Computed values

DFT-r2SCAN gives Zr<sub>3</sub>Sn (space group Pmmn, no. 59) a volume per atom of 22 Å³ per atom. Experiment gives Zr3Sn (Pm-3n) a volume of 22.31 Å³/atom (diffraction). PBEsol+DMFT gives LiNi<sub>2</sub>AsP (space group Cmcm, no. 63) a largest long-lived d-shell local moment in the paramagnetic state of 0.072 Bohr magnetons, a max. d-shell μ<sub>inst</sub> of 0.987 Bohr magnetons and a quasiparticle mass renormalization of 1.234. DFT-HSE06 predicts that Ti<sub>3</sub>InB<sub>4</sub> (space group Pmmm, no. 47) has a bulk modulus of 184 GPa. LDA (VWN) predicts that RbAgPo (space group P4/nmm) has a computed energy band gap of 0.0 eV. DFT-HSE06 gives chalcopyrite ZnSnP2 (space group I-42d) (+2% biaxial strain in the (001) plane, other dimensions held) a computed energy band gap of 1.5 eV. In the lab, unstrained ZnSnP2 (I-42d) shows a band gap of 1.66 eV. DFT-PBEsol gives SrCaAuAl (space group Amm2, no. 38) a formation energy of -0.5 eV/atom. MACE-MPA-0 (machine-learned potential) gives Li<sub>2</sub>LaYSe<sub>4</sub> (space group P2/m, no. 10) a formation energy of -1.7 eV/atom. revTPSS gives wolframite InTaO4 (space group P2/c) (+1% biaxial strain in the (001) plane, other dimensions held) a computed minimum direct energy gap of 3.921 eV. DFT-r2SCAN predicts that ordered Hf<sub>0.5</sub>Ti<sub>2.5</sub>MoGa<sub>2</sub> (space group C2/m, no. 12) (biaxially strained by +0.8% in the (001) plane) has a wavenumber of the lowest-lying optical phonon at the Brillouin zone centre (negative if imaginary) of 86.34 cm^-1. DFT-HSE06 predicts that TaHfRu<sub>6</sub> (space group P4/mmm, no. 123) has a computed energy band gap of 0.0 eV. DFT (LDA) gives ordered Hg<sub>0.25</sub>Zn<sub>0.75</sub>Se<sub>0.25</sub>Te<sub>0.75</sub> (space group Pmm2, no. 25) a volume per atom of 27 Å³ per atom. DFT-PBEsol gives LiTiCu<sub>4</sub> (space group F-43m, no. 216) (using the LiZrCu<sub>4</sub> cell parameters) a wavenumber of the lowest-lying optical phonon at the Brillouin zone centre (negative if imaginary) of 88.53 cm^-1. HSE03 gives luzonite Cu<sub>3</sub>AsS<sub>4</sub> (+1% [100] uniaxial strain) (remark: doubtful) a computed energy band gap of 0.9 eV. Experiment gives unstrained Cu3AsS4 (I-42m) a band gap of 1.2 eV. Tersoff (force field) predicts that ordered Si<sub>0.5</sub>Ge<sub>0.5</sub> (space group Fmmm, no. 69) (biaxially strained by -1.5% in the (001) plane) has a volume per atom of 22 Å³ per atom. DD-r2SCANH predicts that Cs3FI2 (space group P-3m1) has a computed minimum direct energy gap of 6.349 eV. MGGAC gives Zr<sub>2</sub>Ta<sub>2</sub>CoIrSi<sub>4</sub> (space group C222, no. 21) a net spin moment of 0.2 Bohr magnetons per atom. PET-OMat-S (machine-learned potential) predicts that NiAu2Zn (space group P4mm) has a wavenumber of the lowest-lying optical phonon at the Brillouin zone centre (negative if imaginary) of 63.50 cm^-1. PET-MAD-S 1.6+D3(BJ) (machine-learned potential) gives InTe (space group R3m, no. 160) (biaxially strained by -3% in the (0001) plane) (remark: without LO-TO splitting) a top zone-centre optical mode of 218 cm^-1. DFT-HSE06 predicts that Y3Au2Ga (space group P4/mmm) (+1.5% uniaxial strain along [100]) (remark: without LO-TO splitting) has a top zone-centre optical mode of 172 cm^-1. MACE-MPA-0+D3(BJ) (machine-learned potential) gives ordered MgZn<sub>0.5</sub>Cd<sub>0.5</sub>PtO<sub>4</sub> (space group Imm2, no. 44) (+1% [010] uniaxial strain) a strain energy E<sub>s</sub> of 0.651 meV atom⁻¹ and a uniaxial stress (tension positive) of 1.806 GPa. DFT-PBEsol gives ScSn<sub>2</sub>TaO<sub>6</sub> (space group Amm2, no. 38) a bulk modulus of 111 GPa. DFT-r2SCAN predicts that MgAg2Al2 (space group C2/m) (+3.6% biaxial strain in the (001) plane) has a wavenumber of the lowest-lying optical phonon at the Brillouin zone centre (negative if imaginary) of 66.33 cm^-1. DFT (LDA) predicts that IrRhCdGa (space group F-43m, no. 216) has a formation energy of -0.2 eV/atom. DFT-r2SCAN predicts that Ba<sub>2</sub>CaRuO<sub>6</sub> (space group I4/m, no. 87) (remark: not the ground state; doubtful) has a polycrystalline shear wave velocity of 3.133 km/s and a Debye temperature from elastic wave velocities of 426.9 K. PBEsol+D3(BJ) predicts that AlSiO3 (space group P-31m) has a formation energy of -2.8 eV/atom. DFT-r2SCAN gives ordered Cd<sub>0.5</sub>Hg<sub>0.5</sub>S (space group P3m1, no. 156) (4/4 superlattice) a D<sub>calc</sub> of 6.086 g/cm^3, an average nearest-neighbor distance ⟨d<sub>NN</sub>⟩ of 2.554 Å, a unit cell dimension a of 4.180 Å, a unit cell dimension c of 27.20 Å, a mean Cd–neighbor distance (4 nearest neighbors) of 2.549 Å and a mean Hg–neighbor distance (4 nearest neighbors) of 2.564 Å. PET-OMat-S (machine-learned potential) gives Ru<sub>6</sub>AlSi (space group P4/mmm, no. 123) a bulk modulus of 231 GPa. DFT-r2SCAN gives RbInPH (space group P63mc) a computed energy band gap of 1.7 eV. DFT-PBEsol gives CaO (+4.5% [110]/[001] shear strain) (remark: without LO-TO splitting) a top zone-centre optical mode of 275 cm^-1. As measured, unstrained CaO (Fm-3m) has a highest zone-centre phonon of 311 cm⁻¹. DFT (LDA) gives AlBN<sub>2</sub> (space group Pmc2<sub>1</sub>, no. 26) (under 4 GPa) a volume per atom of 8 Å³ per atom. PET-OMat-S (machine-learned potential) gives ordered Mg<sub>0.5</sub>Zn<sub>0.5</sub>Rh (space group Fm-3m, no. 225) a volume per atom of 14 Å³ per atom. SevenNet-l3i5 (machine-learned potential) predicts that LuAl (space group Pm-3m, no. 221) (-0.8% [001] uniaxial strain) has a strain energy E<sub>s</sub> of 0.048 meV atom⁻¹ and a uniaxial stress (tension positive) of -0.084 GPa.